Calculated properties

r2SCAN+rVV10 predicts that BaZrNbSe5 (P-1) has a mean atomic volume of 26 Å^3/atom.

r2SCAN+rVV10 gives Mn3In2Ga2Al2Te12 (#25) a mean atomic volume of 32 Å^3/atom.

r2SCAN+rVV10 gives Ta10Si3Bi6 (#5) (nonmagnetic calculation) a mean atomic volume of 23 Å^3/atom.

r²SCAN predicts that Ni3BeSi4 (#166) has a mean atomic volume of 12 Å^3/atom.

r²SCAN gives Au3GaO4 (Cmmm) a mean atomic volume of 13 Å^3/atom.

r²SCAN gives NbGe6 (#5) a mean atomic volume of 21 Å^3/atom.

r²SCAN gives Zn3PtO5 (#31) a mean atomic volume of 11 Å^3/atom.

r²SCAN predicts that BaOs2O6 (P-31m) has a mean atomic volume of 15 Å^3/atom.

r²SCAN gives LaMn2PN (#63) a mean atomic volume of 16 Å^3/atom.

r2SCAN+U+rVV10 predicts that TiSbO2 (#36) has a mean atomic volume of 15 Å^3/atom.

r2SCAN+U predicts that CoF2 (P-31m) has a mean atomic volume of 11 Å^3/atom. Experimentally, CoF2 (P42/mnm) has a volume of 11.68 Å³/atom (293 K, diffraction).

r²SCAN predicts that L12 Pd3Pb has a mean atomic volume of 17 Å^3/atom. When Pd3Pb (Pm-3m) is measured, the volume is 16.16 Å³/atom (diffraction).

r²SCAN predicts that Sc12Ni5In (Immm) has a mean atomic volume of 20 Å^3/atom.

r2SCAN+rVV10 gives SnRuTeO7 (#5) a mean atomic volume of 11 Å^3/atom.

r²SCAN gives Ca4AuSb3 (P21/m) a mean atomic volume of 30 Å^3/atom.

r²SCAN predicts that W3OsC2 (#187) has a mean atomic volume of 12 Å^3/atom.